DFT results

hexagonal vanadium disilicide / DFT (r2SCAN) / transverse speed of sound in a polycrystal: 5.857 km/s / elastic Debye temperature: 826.7 K [experimental value: transverse speed of sound = 5.54 km/s (by ultrasonic measurement), Debye temperature = 665 K (calorimetric, low-temperature specific heat)]
tetragonal Cu-Al compound CuAl$_{3}$ [P4/mmm, #123] / DFT (r2SCAN) / transverse speed of sound in a polycrystal: 3.852 km/s / elastic Debye temperature: 521.7 K
tetragonal CdHgSeTe [I$\bar{4}$m2, #119] / PET-OMat-S (machine-learned potential) / transverse speed of sound in a polycrystal: 1.460 km/s / elastic Debye temperature: 151.4 K
rhombohedral perovskite lanthanum aluminate / DFT-PBE / transverse speed of sound in a polycrystal: 3.142 km/s / elastic Debye temperature: 470.4 K